DFT results

Compound  Symmetry  Case  Functional  Remark  Result  lab value
Hg₇ZnMg₂S₆Se₄  C2  -  N12  -  hole mass (harmonic mean over directions) 0.128 m_e  -
Mo₃W₂Nb(010) surface  Cmmm  9.5 Å thin film  r²SCAN+D3(BJ)-ATM  -  surface energy 4.5 J/m²  -
Mo₃TaC₄  Pm3̄m  -  r²SCAN  -  density of states within about 0.4 eV of the Fermi level 0.536 states/eV per atom  -
MoSnSe₄  Cm  2D slab, 4 monolayers  LDA  -  density of states within about 0.2 eV of the Fermi level 0.453 states/eV per atom  -
Ru₆MnV₅(010) surface  Cmmm  6.3 Å thin film  PBEsol  not the ground state  surface energy 2.9 J/m²  -
ZnMg₅Be₂S₈  C2  -  r²SCAN  -  mean electron mass 0.44 electron masses  -
Cs6Na2Pb7Sb  P1  close pair  PET-OMAD-S (machine-learned potential)  -  interaction energy of the pair (negative for attraction) 0.031 eV  -
rock-salt indium arsenide  Fm3̄m  S_{As}, on 1 of 16 sublattice sites  LDA  doubtful  density of states within about 0.4 eV of the Fermi level 0.500 states/eV per atom  -
SiBiTe₃  -  Sn_{Bi} in a sheet, on 1 of 6 sublattice sites  r²SCAN  -  substitution energy 0.3 eV  -
MgZrSb2  P-3m1  -  PET-OMat-S (machine-learned potential)  without LO-TO splitting  top optical phonon 237 cm⁻¹  -
NbZrCAs(112̄0) surface  P3̄m1  6.7 Å thin film  PBEsol  -  density of states within about 0.2 eV of the Fermi level 0.444 states/eV per atom  -
MnVRb₂F₆  Fm3̄m  Zr_{V}, on 1 of 4 sublattice sites  PBEsol  doubtful: the moment doesn't fit the electron count, so bands are partly filled on this k-mesh  net spin moment of the cell 9.25 μB; largest spin moment on one atom 4.345 μB  -
Y3Ge5  P-62c  Ca substituting for Y, 1 in 12  optB88-vdW  -  density of states within about 0.4 eV of the Fermi level 0.350 states/eV per atom  -
Ga₃NP₂(100) surface  I4̄m2  7.3 Å thin film  HSEsol  -  calculated band gap 1.3 eV  -
Ag2HgSnS3Se  Cm  P substituting for S (site 1 of 2), 1 in 12  r²SCAN  -  net spin moment of the cell 1 μB; largest spin moment on one atom 0.290 μB  -
KH₃Cu₂S₂O₁₀  C2/m  -  LDA+U  -  largest spin moment on one atom 0.693 μB  -
hexagonal SnMn₃  -  -  HSE12s  -  density of states within about 0.4 eV of the Fermi level 0.462 states/eV per atom; spin polarisation near the Fermi level -61.05 %; largest spin moment on one atom 4.306 μB  ordered moment = 3 μB (hexagonal, AB-stacked breathing kagome, for Mn, neutron diffraction)
La3CuO6  -  (110) film, about 10 Å thick (on the ordered crystal's own axes), with S for the outermost O  HSEsol  -  calculated smallest direct gap 1.455 eV  -
Ga₈Pd₄Y  C2/m  -  PBEsol  -  density of states within about 0.4 eV of the Fermi level 0.322 states/eV per atom  -
InCdPSe(112̄0) surface  R3m  8.4 Å thin film  PBEsol  -  electron affinity 4.2 eV  -
YS₂ (yttrium disulfide)  C2/m  -  PBEsol  -  volume 22 Å³ per atom  -
CaPt2Ga2  -  (100) film, about 8 Å thick (on the ordered crystal's own axes)  HSE06  -  density of states within about 0.2 eV of the Fermi level 0.340 states/eV per atom  -
Al₈La₃Sr  P3m1  -  AM05  -  density of states within about 0.4 eV of the Fermi level 0.615 states/eV per atom  -
AlCu₂Ti  P2/m  neutral Al_{Ti}, 36-atom supercell  PBEsol  -  density of states within about 0.4 eV of the Fermi level 0.739 states/eV per atom  -